Computed values

crystal  symmetry  case  method  result  measured
ReS4V  P-3m1  biaxial ε_∥ = +0.5%, (0001) plane  PBE+D3(BJ)  lattice strain perpendicular to the (0001) planes -0.285 %  -
Ba2S6SbTa  R-3  -  DFT-PBE  formation energy -1.21 eV/atom  -
HfO8Ti2Zr  P2  -  DFT-PBE  formation energy -3.22 eV/atom  -
AuSSbSe  Amm2  P = 2 GPa  DFT-PBEsol  distance from gold to the furthest atom in its first coordination sphere 2.677 Å; relative volume variation -2.675 %  -
PdPt3Ge2Si2  Pm  -  DFT-PBEsol  formation energy -0.60 eV/atom  -
zirconium orthogermanate  Cmmm  -  HSE06@PBE  calculated band gap 3.07 eV  -
PdTe2  Pa-3  -  DFT (LDA)  cell volume per atom 23.4 Å3/atom  PdTe2 (P-3m1): volume 23.90 Å³/atom (113 K, diffraction)
indium(II) sulfide  Fm-3m  -  PET-MAD-S 1.6 (machine-learned potential)  Hill-averaged shear modulus G_H 24.39 GPa; E_Hill 63.60 GPa; elastic stiffness coefficient c11 97.33 GPa; elastic stiffness coefficient c12 32.31 GPa; elastic stiffness coefficient c44 20.10 GPa  -
As2BaPd2  P4/mmm  -  MS2  mean density of states in a window of roughly ±0.2 eV centred on E_F 0.331 states/eV per atom  -
CrGeNb  P-62m  uniaxial strain ∥ [0001]: +3%  PET-MAD-S 1.6 (machine-learned potential)  cell volume per atom 14.8 Å3/atom  -
HfN6Ti3Zr2  Cm  biaxial ε_∥ = -1.5%, (001) plane  DFT-r2SCAN  cell volume per atom 10.5 Å3/atom  -
Al3As2Sb  P3m1  uniaxial ε_[0001] = +1.5%, ε_⊥ = 0  GW (G0W0@PBE)  calculated band gap 1.19 eV  -